{"compound": "ZrV3C4", "space_group": "R-3m, rhombohedral", "method": "PBE", "formation energy [eV per atom]": -0.52}
{"compound": "Se (selenium)", "space_group": "C2/m, monoclinic", "method": "PET-MAD-S 1.6 (machine-learned potential)", "remark": "doubtful: it includes the strain energy of another functional's geometry", "total-energy difference E − E_P3121 [meV/atom]": 197.8}
{"compound": "CoNi3Si4", "space_group": "Pm, monoclinic", "system": "biaxially strained by +1.5% in the (010) plane", "method": "optB88-vdW", "density of states N(E) averaged over approximately E_F ± 0.2 eV [states/eV per atom]": 0.271}
{"compound": "Li5Cu2Ni5O12", "space_group": "C2, monoclinic", "method": "PBE+U", "lattice parameter along the a axis [angstrom]": 5.226, "lattice constant b [angstrom]": 8.657, "unit cell dimension c [angstrom]": 9.657, "conventional unit-cell parameter β [degrees]": 97.40}
{"compound": "GeSi5", "space_group": "P3m1", "system": "at 3 GPa", "method": "GFN1-xTB (tight binding)", "softest optical mode frequency at q = 0 (negative if unstable) [cm-1]": 50.12}
{"compound": "Pb3C2Ge", "space_group": "Cmc2_1, orthorhombic", "system": "pressure: 4 GPa", "method": "PBEsol", "average volume per atom [Å³/atom]": 20.6}
{"compound": "WSSe", "space_group": "P-3m1", "experiment": "WSSe (P3m1): optical gap 1.9 eV (film, 1 layer, 0 K, photoluminescence)", "method": "HSE06@PBE", "computed VBM–CBM gap [eV]": 1.20}
{"compound": "ordered Sc0.5In0.5N", "space_group": "R-3m, rhombohedral", "system": "+3% strain along [0001], no Poisson relaxation", "method": "optB88-vdW", "electron effective mass m* [mₑ]": 0.21}
{"compound": "K2TaSbO6", "space_group": "P4/mmm, tetragonal", "system": "[110] axis strained uniaxially by +2%", "method": "PBEsol", "computed smallest valence-to-conduction band gap at the same k-point [eV]": 1.154}
{"compound": "CaC2-type yttrium dicarbide", "system": "biaxially strained by +2% in the (100) plane", "method": "LDA", "density of states N(E) averaged over approximately E_F ± 0.2 eV [states/eV per atom]": 0.273, "mean magnitude of the group velocity on the Fermi surface [10⁵ m/s]": 9.015}
{"compound": "VAl3O6", "space_group": "R3, rhombohedral", "system": "biaxially strained by +2% in the (0001) plane", "method": "PBE", "highest spin magnetic moment among all atomic sites [μB]": 1.835, "average of the two in-plane principal stresses (tension taken as positive) [GPa]": 9.199}
{"compound": "Hf4TiCN4", "space_group": "R3m, rhombohedral", "system": "biaxially strained by -1.5% in the (0001) plane", "method": "PBEsol", "density of states N(E) averaged over approximately E_F ± 0.2 eV [states/eV per atom]": 0.302, "E_strained − E_unstrained [meV/atom]": 8.359, "average of the two in-plane principal stresses (tension taken as positive) [GPa]": -7.961}
{"compound": "Ni3Pt", "space_group": "Pm-3m, cubic", "system": "constrained to the Ni3Fe lattice", "experiment": "unstrained Ni3Pt (Cu3Au type, Pm-3m): saturation moment per atom 0.415 μB (0 K, ordered state)", "method": "TPSS", "remark": "doubtful", "net magnetization [μB/atom]": 0.50}
{"compound": "CdZn2O3", "space_group": "P3m1", "method": "PBE", "lattice parameter along the a axis [angstrom]": 3.368, "unit cell dimension c [angstrom]": 8.444, "volumetric mass density [g cm⁻³]": 5.830, "mean nearest-neighbour distance [angstrom]": 2.024}
{"compound": "ordered In0.875Ga0.125As", "space_group": "Pm, monoclinic", "system": "biaxially strained by -0.75% in the (001) plane", "method": "MACE-MPA-0 (machine-learned potential)", "E_strained − E_unstrained [meV/atom]": 1.085, "average of the two in-plane principal stresses (tension taken as positive) [GPa]": -0.806}
{"compound": "NbWS2Se2", "space_group": "Pm, monoclinic", "system": "[010] axis strained uniaxially by -1.5%", "method": "PBE+D3(BJ)", "average volume per atom [Å³/atom]": 19.1}
{"compound": "ordered Mg0.5Zn0.5Se", "space_group": "P3m1, trigonal", "system": "biaxially strained by +1.6% in the (0001) plane", "method": "PBEsol", "E_strained − E_unstrained [meV/atom]": 3.478, "average of the two in-plane principal stresses (tension taken as positive) [GPa]": 1.484}
{"compound": "Pb2F2ClBr", "space_group": "P4mm, tetragonal", "method": "PBEsol", "electron effective mass m* [mₑ]": 0.44}
{"compound": "Fe2STe", "system": "sheet, +4.8% uniaxial strain in its plane, at right angles to a shortest lattice vector", "method": "WC", "remark": "doubtful", "computed VBM–CBM gap [eV]": 0.00}
{"compound": "rutile titania", "space_group": "P4_2/mnm, tetragonal", "experiment": "band gap 3.0 eV (rutile, bulk)", "method": "HSEsol", "computed VBM–CBM gap [eV]": 3.28}
{"compound": "β-InSe", "space_group": "P63/mmc", "method": "LDA (VWN)", "remark": "doubtful: it includes the strain energy of another functional's geometry", "total-energy difference E − E_P-6m2 [meV/atom]": 1.65}
{"compound": "MoAg", "space_group": "Cmmm, orthorhombic", "system": "[100] axis strained uniaxially by +1.2%", "method": "MACE-MPA-0 (machine-learned potential)", "E_strained − E_unstrained [meV/atom]": 0.198, "uniaxial tensile stress (negative in compression) [GPa]": 0.324}
{"compound": "Ba2BiTaSe6", "space_group": "Fm-3m, cubic", "method": "MACE-MPA-0 (machine-learned potential)", "average volume per atom [Å³/atom]": 31.6}
{"compound": "Al4PAs3", "space_group": "P3m1", "method": "GFN1-xTB (tight binding)", "elastic modulus C44 [GPa]": 24.07, "Poisson's ratio (Voigt–Reuss–Hill average)": 0.307, "empirical-model Hv [GPa]": 4.542, "polycrystalline P-wave velocity [km/s]": 5.553, "polycrystalline transverse sound velocity [km/s]": 2.930, "elastic-constant Debye temperature T_D [K]": 350.5}